In experiments on O4V2Zn (Fd-3m), the ordered moment is 0.65 μB (for V, in the slightly tetragonal phase below 51 K, at 1.8 K, by neutron diffraction, on a powder). We ran r2SCAN on O4V2Zn [R3m, rhombohedral] (ferromagnetic) and found that its density of states within about 0.4 eV of the Fermi level is 0.417 states/eV per atom, its spin polarisation near the Fermi level is 100 % and its largest spin moment on one atom is 1.484 μB.